columbite TiO2(100) surface, 6.8 Å thick
functional: HSEsol
theoretical band gap: 4.05 eV
lab value: TiO2 (Pbcn): band gap = 3.18 eV (powder, nanostructure, valence-loss EELS and UV-VIS diffuse reflectance)